Simulation summary

formula & symmetry & case & functional & remark & result & expt. \\
\hline
Hf$_2$ZrSnO$_8$ & P1 & uniaxial strain ∥ [001]: +1.6% & HSE06@PBE & - & theoretical direct gap E$_g$,dir 5.382 eV & - \\
Hf₂MoCN₂ & Imm2, No. 44 & - & PW91 & - & formation energy per atom -1.26 eV/atom & - \\
YScIn2N4 & Cm & - & r²SCAN & - & minimum distance from N to its nearest neighbors 2.232 Å; longest N–X distance (X = first-shell neighbor) 2.403 Å & - \\
WTaS2Se2 & P-6m2 & - & LDA (VWN) & - & DOS near E$_F$ (about ±0.2 eV) 0.461 states/eV per atom & - \\
HfSiC$_2$ & P6$_3$mc & - & WC & - & theoretical bandgap energy 0.97 eV & - \\
AuLiZn2 & Fm-3m & - & vdW-DF-cx & - & DOS near E$_F$ (about ±0.2 eV) 0.252 states/eV per atom; Fermi velocity averaged over the Fermi surface 12.64 10⁵ m/s; arithmetic mean of the Voigt and Reuss shear moduli 26.12 GPa; E$_{Hill}$ 71.63 GPa; elastic modulus C$_{11}$ 98.46 GPa; elastic modulus C$_{12}$ 89.65 GPa & - \\
FeCo$_3$PdNi$_3$ & P$\bar{4}$m2 & uniaxial strain ∥ [001]: +2.4% & PW91 & - & DOS near E$_F$ (about ±0.2 eV) 1.127 states/eV per atom; spin polarization near the Fermi level -69.75 %; largest single-site spin moment (m$_{max}$) 2.629 Bohr magnetons & - \\
Ta$_2$CO & P$\bar{6}$m2 & - & BLYP & - & DOS near E$_F$ (about ±0.2 eV) 0.043 states/eV per atom & - \\
GaSBr & Pmmn & uniaxial strain ∥ [010]: -1.2% & PBE+D3(BJ) & - & low-frequency dielectric constant 34.5 & - \\
Zr3Nb3C4 & P-3m1 & at 5 GPa & revTPSS & - & DOS near E$_F$ (about ±0.2 eV) 0.453 states/eV per atom & - \\
WS2 & P63/mmc & +2% uniaxial strain along [11-20] & PBE+D3(BJ) & - & lowest zone-center optical phonon frequency (negative if imaginary) 28.13 cm⁻¹; mean electronic dielectric constant ε$_∞$ 11.73; direction-averaged n(0) 3.425 & unstrained WS2 (3R, R3m): electronic permittivity 19 (in the basal plane, 298 K, derived from reflectance at 0.83 um); unstrained WS2 (layered, uniaxial, P63/mmc): refractive index 2.44 (at 1550 nm, along c, spectroscopic ellipsometry) \\
Ga$_4$AlP$_2$As$_3$ & R3m & -2.25% (0001) biaxial strain & GGA-PBE & - & theoretical bandgap energy 1.01 eV & - \\
Cs3RbCl4 & I4/mmm & - & PET-OMat-S (machine-learned potential) & - & total energy with respect to the Cmmm configuration with 33% unlike-atom pairs 1.422 meV per atom & - \\
Co$_2$PtAl & Pmmm & -1.6% (100) biaxial strain & EAM (force field) & - & ΔE vs. the undeformed cell 4.993 meV per atom; average in-plane stress (tensile positive) -3.781 GPa & - \\
InAlN$_2$ & R3m & - & GGA-PBE & doubtful & mean electronic dielectric constant ε$_∞$ 6.803; direction-averaged n(0) 2.608 & - \\
Ga$_3$PAs$_2$ & P3m1 & - & HSE06 & - & theoretical bandgap energy 1.38 eV & - \\